Calculated properties

Ba2Al3O6 (space group No. 217) by r2SCAN => r2SCAN high-frequency relative permittivity 8.55
Ca4Bi2O (space group No. 139) by r2SCAN => r2SCAN high-frequency relative permittivity 8.68
Mg2Hg8SeS9 (space group No. 1) by r2SCAN => r2SCAN high-frequency relative permittivity 7.35
Na2CuAs (space group Cmcm) by r2SCAN => r2SCAN high-frequency relative permittivity 9.42
KSn2I4Br (space group I4/mcm) by r2SCAN => r2SCAN high-frequency relative permittivity 5.31
SmLuO2I2 (space group No. 99) by r2SCAN => r2SCAN high-frequency relative permittivity 4.35
chalcopyrite LiGaTe2 (space group No. 122) by r2SCAN => r2SCAN high-frequency relative permittivity 6.63
RbNa2Cu3P2 (space group No. 166) by r2SCAN => r2SCAN high-frequency relative permittivity 9.53
BN (space group No. 194) by r2SCAN => r2SCAN high-frequency relative permittivity 3.60; vs measured: electronic permittivity = 2.86 (hexagonal (hBN), along c, optical measurements)
Sr2ZrSiO6 (space group No. 225) by r2SCAN => r2SCAN high-frequency relative permittivity 4.03
YBiAlRhO6 (space group No. 2) by r2SCAN => r2SCAN high-frequency relative permittivity 5.94
inverse spinel Mg2TiO4 (space group No. 74) by r2SCAN => r2SCAN high-frequency relative permittivity 3.87
BeGa2Se4 (space group Pmn21) by r2SCAN => r2SCAN high-frequency relative permittivity 6.61
YCuSe2 (space group P3m1) by r2SCAN => r2SCAN high-frequency relative permittivity 8.57
TlIn2F7 (space group No. 12) by r2SCAN => r2SCAN high-frequency relative permittivity 2.68
Ca3BiI3 (space group No. 221) by r2SCAN => r2SCAN high-frequency relative permittivity 5.59
Zn3BeSe4 (space group P-43m) by r2SCAN => r2SCAN high-frequency relative permittivity 6.16
LaAgAlTaO6 (space group No. 216) by r2SCAN => r2SCAN high-frequency relative permittivity 4.83
Ga2S3 (space group R-3m) by r2SCAN => r2SCAN high-frequency relative permittivity 8.37; vs measured: Ga2S3 (γ, F-43m): electronic permittivity = 5.8 (298 K, infrared reflectivity)
YNb3O6 (space group No. 182) by r2SCAN => r2SCAN high-frequency relative permittivity 8.31
Zr3Ti6SbO20 (space group No. 3) by r2SCAN => r2SCAN high-frequency relative permittivity 6.14
PbLaMgTaO6 (space group No. 146) by r2SCAN => r2SCAN high-frequency relative permittivity 4.97
BaLuHO2 (space group No. 123) by r2SCAN => r2SCAN high-frequency relative permittivity 4.27
Bi2WO6 (space group No. 12) by r2SCAN => r2SCAN high-frequency relative permittivity 6.14